Computed values

We ran PBEsol+D3 on demicheleite-(Br) (BiSBr) [Pnma] and found that its theoretical E_g (direct) is 1.795 eV. Measurements on BiSBr (Pnma) find a smallest direct gap of 1.97 eV (nanostructure, diffuse reflectance).
We ran DFT (r2SCAN) on Sn₃Ge₃Si₂ [P3m1] (remark: doubtful: it includes the strain energy of another functional's geometry) and found that its formation energy is 0.16 eV per atom.
We ran DFT (PBEsol) on GaAlO₃ [Cm] (uniaxial [001] strain of -1%) and found that its strain energy per atom is 0.823 meV per atom and its uniaxial stress σ (positive in tension) is -2.476 GPa.
We ran DFT (r2SCAN) on TaNbO₄ [P2₁/c] (ε_biax = -1% in the (010) plane) and found that its theoretical VBM–CBM gap is 0.00 eV.